First-principles data

PET-OMAD-S+D3(BJ) (machine-learned potential) gives ZnAl2O4 spinel (ε_biax = -0.8% in the (001) plane) an atomic volume of 9.3 Å³/atom. Experiment gives unstrained ZnAl2O4 (Fd-3m) a volume of 9.44 Å³/atom (diffraction).
MACE-MPA-0 (machine-learned potential) gives Pb2TiRuO6 in Pmm2 (ε_biax = +1.6% in the (001) plane) an atomic volume of 13.0 Å³/atom.
BLYP predicts that ordered Sc0.5Ga0.5N in P3m1 (ε_biax = -2% in the (11-20) plane) has an atomic volume of 13.4 Å³/atom.
WC gives Rb2KVF6 in Fm-3m an atomic volume of 17.3 Å³/atom. As measured, it has a volume of 17.36 Å³/atom (diffraction).
MACE-MPA-0 (machine-learned potential) gives Mo2AlC MAX phase an atomic volume of 13.3 Å³/atom.
DFT-LDA predicts that CaPbZr2O6 in Pmm2 has an atomic volume of 13.9 Å³/atom.
GGA-PBEsol predicts that α-SrSi2 (ε_biax = +0.75% in the (001) plane) has an atomic volume of 23.0 Å³/atom. Measurements on unstrained SrSi2 (P4332) find a volume of 23.26 Å³/atom (diffraction).
GGA-PBE gives TiO2 in Fd-3m (ε_biax = +3% in the (001) plane) an atomic volume of 25.0 Å³/atom. Measurements on unstrained TiO2 (P42/mnm) find a volume of 10.39 Å³/atom (diffraction).